Calculated properties

At the r2SCAN with HSE06 band edges level, the potassium/gallium arsenide (001) interface (remark: this method failed a lab check: a barrier's change between two contacts on one III–V crystal; this method failed a lab check: a barrier's change between two nitrides or other such compounds on Si or Ge) shows a Schottky barrier to the conduction band of 0.694 eV and a Schottky barrier to the valence band of 0.531 eV.

At the r2SCAN level, Ir3Rh [I4/mmm] shows a modulus of rigidity of 220 GPa and a tensile modulus of 547 GPa.

At the r2SCAN level, HgLa2O4 [Pnma] shows a modulus of rigidity of 35 GPa and a tensile modulus of 95 GPa.

At the r2SCAN+rVV10 level, the gold(111)/strontium molybdate (112) (scheelite structure) interface shows an interlayer distance at the interface of 1.93 Å.

Experiment gives GaRu (Pm-3m) a volume of 13.64 Å³/atom (diffraction). According to r2SCAN, CsCl-type GaRu has a volume of 13.5 Å³/atom.

At the r2SCAN+rVV10 with HSE06 band edges level, Pnna BiTaO4(010) on P63mc AlN(11-20) shows a band offset VBM(BiTaO4) − VBM(AlN) of -1.35 eV and a band offset CBM(BiTaO4) − CBM(AlN) of -2.79 eV.

At the r2SCAN with HSE06 band edges level, a Mo3Ir/a-HfO2 gate stack (remark: a learned potential made the glass; doubtful) shows a Schottky barrier to the valence band of 3.92 eV.

According to r2SCAN with HSE06 band edges, a triniobium aluminide/a-ZrO2 gate stack (remark: a learned potential made the glass; doubtful) has a Schottky barrier to the valence band of 4.14 eV.